Calculated properties

Task: estimate the DFT (r2SCAN) result for hcp Re (P6_3/mmc).
Answer: cell volume per atom 14.7 Å³/atom
In the lab, it shows a volume of 14.71 Å³/atom (diffraction).

Task: estimate the DFT (PBEsol) result for ordered Sn0.25Si0.25Ge0.5 (P3m1) (-0.75% biaxial strain in the (0001) plane).
Answer: cell volume per atom 24.4 Å³/atom

Task: estimate the SevenNet-l3i5 (machine-learned potential) result for Ge3 Mo1 Si3 W2 (Cm).
Answer: cell volume per atom 14.6 Å³/atom

Task: estimate the GFN1-xTB (tight binding) result for ordered Si0.5Sn0.5 (Pm-3m).
Answer: cell volume per atom 17.2 Å³/atom